{"formula": "Y3Sc2InN6", "sg": "Cmmm", "xc": "HSEsol", "calculated bandgap energy [eV]": 1.38}
{"formula": "Cs2KMoBr3Cl3", "sg": "Fmm2", "xc": "HSE", "calculated bandgap energy [eV]": 3.44}
{"formula": "La4AlSbS2", "sg": "P2/m", "xc": "r²SCAN", "calculated bandgap energy [eV]": 0.00}
{"formula": "Ca4PtAu (101) surface", "sg": "P4/mmm", "case": "thickness t = 4.0 Å", "xc": "GGA-PBEsol", "calculated bandgap energy [eV]": 0.00}
{"formula": "VIr2 (101) surface", "sg": "I41/amd", "case": "thickness t = 3.7 Å", "xc": "r²SCAN", "calculated bandgap energy [eV]": 0.00}
{"formula": "Ti3Au5", "sg": "P4/mmm", "xc": "HISS", "calculated bandgap energy [eV]": 0.00}
{"formula": "Mg2HfPt3", "sg": "P-3m1", "xc": "r²SCAN", "calculated bandgap energy [eV]": 0.00}
{"formula": "InGaAlAs3", "sg": "P3m1", "xc": "r²SCAN", "calculated bandgap energy [eV]": 0.57}
{"formula": "Ba3SrCa2 (110) surface", "sg": "P4/mmm", "case": "thickness t = 13.2 Å", "xc": "r²SCAN", "calculated bandgap energy [eV]": 0.00}
{"formula": "Fe2CoNi3", "sg": "P-3m1", "case": "(11-20) surface, 3.7 Å film", "xc": "HSEsol", "calculated bandgap energy [eV]": 0.00}
{"formula": "CoPt2Ni3 (10-10) surface", "sg": "P-3m1", "case": "thickness t = 4.6 Å", "xc": "HSE12s", "calculated bandgap energy [eV]": 0.00}
{"formula": "BaAuGa (001) surface", "sg": "P213", "case": "thickness t = 10.4 Å", "xc": "r²SCAN", "calculated bandgap energy [eV]": 0.00}
{"formula": "CuCdAlS3", "sg": "Cm", "case": "(010) surface, 7.6 Å film", "xc": "GGA-PBEsol", "calculated bandgap energy [eV]": 1.57}
{"formula": "NiAgCu5", "sg": "R3m", "xc": "r²SCAN", "calculated bandgap energy [eV]": 0.00}
{"formula": "LaGa6 (101) surface", "sg": "P4/nbm", "case": "thickness t = 7.1 Å", "xc": "r²SCAN", "calculated bandgap energy [eV]": 0.00}
{"formula": "Pt3Cu2", "sg": "R-3m", "xc": "N12", "calculated bandgap energy [eV]": 0.00}
{"formula": "Au2Zn2Al", "sg": "Cmc21", "case": "(010) surface, 13.7 Å film", "xc": "HSE", "calculated bandgap energy [eV]": 0.00}
{"formula": "Ta5Au", "sg": "Cmmm", "xc": "HISS", "calculated bandgap energy [eV]": 0.00}
{"formula": "Rb2Te5", "sg": "C2/m", "xc": "optB88-vdW", "calculated bandgap energy [eV]": 0.41}
{"formula": "CsHgBrI2 (001) surface", "sg": "P21/m", "case": "thickness t = 8.2 Å", "xc": "GW (G₀W₀@PBEsol)", "calculated bandgap energy [eV]": 4.60}
{"formula": "YGeBi", "sg": "Cmcm", "case": "(001) surface, 10.4 Å film", "xc": "HSE", "calculated bandgap energy [eV]": 0.00}
{"formula": "SnPbO3", "sg": "R-3", "xc": "rVV10", "remark": "doubtful: it relaxed to a cell whose proportions differ from the given one's by over 8%", "calculated bandgap energy [eV]": 2.24, "observed": "SnPbO3 (Fd-3m): band gap 2.8 eV (powder, UV-vis diffuse reflectance)"}
{"formula": "Mg2La2Sb2O", "sg": "I4/mmm", "xc": "TM", "calculated bandgap energy [eV]": 0.00}
{"formula": "GaAlBAs3 (010) surface", "sg": "Imm2", "case": "thickness t = 11.3 Å", "xc": "HSE", "calculated bandgap energy [eV]": 0.70}
{"formula": "La4GeP2 (010) surface", "sg": "Cmcm", "case": "thickness t = 13.7 Å", "xc": "HSE", "calculated bandgap energy [eV]": 0.00}
{"formula": "BaIr", "sg": "P63/mmc", "xc": "HSE12s", "calculated bandgap energy [eV]": 0.00}
{"formula": "TiNb2N3", "sg": "P-6m2", "case": "(11-20) surface, 4.4 Å film", "xc": "GGA-PBEsol", "calculated bandgap energy [eV]": 0.00}
{"formula": "Fe2ZnAl", "sg": "I-4m2", "xc": "vdW-DF2", "calculated bandgap energy [eV]": 0.00}
{"formula": "YRu4P2 (001) surface", "sg": "P42/mnm", "case": "thickness t = 3.7 Å", "xc": "HSE", "calculated bandgap energy [eV]": 0.00}
{"formula": "Ni6In2C", "sg": "Fm-3m", "case": "(111) surface, 13.0 Å film", "xc": "DFT-LDA", "calculated bandgap energy [eV]": 0.00}
{"formula": "Sr2PdNiAs4", "sg": "Amm2", "xc": "HSE", "calculated bandgap energy [eV]": 0.00}
{"formula": "Na2TlAs (010) surface", "sg": "P21/m", "case": "thickness t = 6.8 Å", "xc": "HSE", "calculated bandgap energy [eV]": 1.10}